Computed values

ordered Sn0.5Ge2.5N4 [R-3m] was studied in PET-MAD-S 1.6 (machine-learned potential), where its volume equals 10.5 Å³ per atom. Within PET-OMat-S (machine-learned potential), zinc gallium telluride (ZnGa2Te4) [C2] is found to have a volume of 31.7 Å³ per atom. Within DFT (r2SCAN), NbBa2ScO6 [P4/mmm] is found to have a volume of 14.0 Å³ per atom. Within PET-OMat-S (machine-learned potential), ordered Ge0.6Si0.4 [R3m] is found to have a volume of 22.3 Å³ per atom. Within DFT (PBEsol), Cu3Au-type Ir3Ta (biaxially strained by +1.5% in the (001) plane) is found to have a volume of 14.9 Å³ per atom. Measurements on unstrained Ir3Ta (Pm-3m) find a volume of 14.70 Å³/atom (diffraction). Within PW91, NbWO5 [I4mm] is found to have a volume of 18.6 Å³ per atom. ordered WS1.5Se0.5 [P3m1] (biaxially strained by +0.5% in the (0001) plane) was studied in GFN1-xTB (tight binding), where its volume equals 17.6 Å³ per atom. Within DFT (PBE), TaTiSr2Se6 [P4/mmm] is found to have a volume of 26.1 Å³ per atom. Within DFT (PBE), rock-salt BaTe [Fm-3m] is found to have a volume of 44.1 Å³ per atom. When BaTe (Fm-3m) is measured, the volume is 42.62 Å³/atom (diffraction). Within DFT (PBEsol), VTl3Se4 [I-43m] (biaxially strained by -3% in the (001) plane) is found to have a volume of 26.9 Å³ per atom. ordered InGa0.5Al0.5O3 [Cm] was studied in MACE-MPA-0 (machine-learned potential), where its volume equals 12.0 Å³ per atom. Within DFT (PBE), ordered CdSe0.5S0.5 [Pmn2_1] (biaxially strained by +1.5% in the (001) plane) is found to have a volume of 28.1 Å³ per atom.